{"formula": "K2Al3", "sg": "I4/mmm", "case": "on the lattice of K2In3", "xc": "PBEsol", "calculated band-gap energy [eV]": 0.20}
{"formula": "trirutile zinc tantalate", "case": "+1.5% biaxial strain in the (100) plane, other dimensions held", "xc": "HSE06", "calculated band-gap energy [eV]": 4.30, "experimental value": "unstrained ZnTa2O6 (Pbcn): band gap = 4.36 eV"}
{"formula": "NaZn₂AlSe₄", "sg": "#1", "xc": "r2SCAN", "calculated band-gap energy [eV]": 1.79}
{"formula": "Mg4CdHgZn2Se8", "sg": "Pm", "xc": "AK13", "calculated band-gap energy [eV]": 2.15}
{"formula": "Sr2ScO3F", "sg": "P4/nmm", "xc": "GW (G0W0 from r2SCAN)", "calculated band-gap energy [eV]": 5.27, "experimental value": "Sr2ScO3F (K2MgF4-type layered perovskite, I4/mmm): band gap = 5.38 eV (powder, diffuse reflectance spectroscopy)"}
{"formula": "ErAuCu₄", "sg": "#216", "xc": "PBEsol", "calculated band-gap energy [eV]": 0.00}
{"formula": "SrTa₄O₁₁", "sg": "#182", "case": "+2% uniaxial strain along [1-100], other dimensions held", "xc": "HSE06", "calculated band-gap energy [eV]": 4.94}
{"formula": "Ti₂SnPtSe₈", "sg": "#10", "xc": "optB88-vdW", "calculated band-gap energy [eV]": 0.00}
{"formula": "FeCo₂Ga", "sg": "#123", "xc": "HSE06", "calculated band-gap energy [eV]": 0.00, "experimental value": "FeCo2Ga (Fm-3m): band gap = 0 eV (metallic, no gap)"}
{"formula": "In₃Ag₂Co₂Sb₃", "sg": "#156", "xc": "HSEsol", "calculated band-gap energy [eV]": 0.00}
{"formula": "HfVF6", "sg": "Fm-3m", "xc": "PBEsol", "calculated band-gap energy [eV]": 1.48}
{"formula": "Ba3VN3", "sg": "Cmcm", "xc": "vdW-DF-cx", "calculated band-gap energy [eV]": 0.15}
{"formula": "C8H4Cr2Se8P2", "sg": "Cmce", "xc": "LDA+U", "calculated band-gap energy [eV]": 0.79}
{"formula": "tin(IV) sulfide", "case": "isolated sheet", "xc": "PBEsol", "calculated band-gap energy [eV]": 1.54}
{"formula": "CaPdSe₂O₆", "sg": "#15", "xc": "PBEsol", "calculated band-gap energy [eV]": 1.59}
{"formula": "TaZr₂Ru₄Ge₂Si₂", "sg": "#71", "xc": "PBEsol", "calculated band-gap energy [eV]": 0.00}